Simulation summary

Formula  Space group  System  experiment  Theory  Remark  net spin moment [μB per atom]
Fe8Si  I4/mmm  spins ferromagnetic  -  r2SCAN  doubtful: it relaxed to a cell whose proportions differ from the given one's by over 8%  2.30
scheelite-type gadolinium arsenate  -  -  -  HSE12  -  1.17
U-Rh-Tl compound U$_2$RhTl$_8$  No. 123  -  -  PBEsol  -  0.40
barium iron rhodium oxide (BaFeRhO$_6$)  No. 149  pressurized to 3 GPa  -  BLYP  doubtful  0.11
RhCo7  P-6m2  +2.4% biaxial strain in the (11-20) plane, other dimensions held  -  r2SCAN  -  1.72
barium manganese osmium oxide (BaMnOsO$_6$)  No. 149  -  -  HSE06  -  0.33
bismuth ruthenium aluminum oxide (Bi$_2$RuAlO$_6$)  No. 148  under biaxial strain of +1.5% in the (0001) plane, other dimensions fixed  -  PBEsol  -  0.10
Mn2GeBr6  P-31m  P-31m order with 33% unlike pairs  -  HSE06  -  1.11
nickel cobalt germanide (Ni$_2$Co$_3$Ge)  No. 164  -  -  PBEsol  -  0.65
Ta2CrGe3C6  P3m1  on the lattice of Ta2TiGe3C6  -  SCAN  -  0.22
bcc iron  No. 229  biaxially strained by +2% in the (110) plane  unstrained Fe (bcc, Im-3m): saturation moment per atom 2.2 μB  LDA  -  2.05
Pd6MnNiS8  P2/m  +0.5% uniaxial strain along [100]  -  r2SCAN  -  0.25
zirconium manganese germanide (ZrMnGe)  No. 189  -  -  mBEEF  -  0.90
AsFe$_4$La$_2$N$_2$P  No. 38  ferromagnetically ordered  -  vdW-DF2  -  0.00
potassium ferrate(V)  No. 139  -  -  SCAN+rVV10  -  0.62
Co-Fe-Ni compound Co$_3$FeNi$_2$  No. 156  -  -  N12  -  1.35
Sc-Ni-Ga compound Sc$_2$Ni$_9$Ga  No. 123  biaxially strained by +1.2% in the (001) plane  -  LDA  -  0.02
tetragonal Ba2FePbS6  P4/mmm, no. 123  -  -  r2SCAN  -  0.42
vanadium diselenide  No. 160  in the unit cell of TaSe$_2$  -  HSE06+D3(BJ)  -  0.35
Co-Pt-Cu compound Co$_3$Pt$_3$Cu  No. 8  applied [001]–[010] shear of +6.75%  -  HSE06  doubtful: the run may have ended in a false, metastable or unconverged electronic or spin state  0.99
Mn-Pd compound MnPd$_4$  No. 2  uniaxial strain ε = +0.5% along [010]  -  LDA  -  0.00
CuZrF6  P-3  -  -  PBEsol  -  0.12
Fe-Al compound Fe$_5$Al$_3$  No. 65  uniaxial strain ε = -0.75% along [001]  -  HISS  doubtful: the cells may be in different spin or electronic states, so their differences needn't come from the stated change  1.54
V-Co-Ga compound VCo$_5$Ga$_6$  No. 71  under biaxial strain of +3% in the (010) plane, other dimensions fixed  -  PBEsol  -  0.26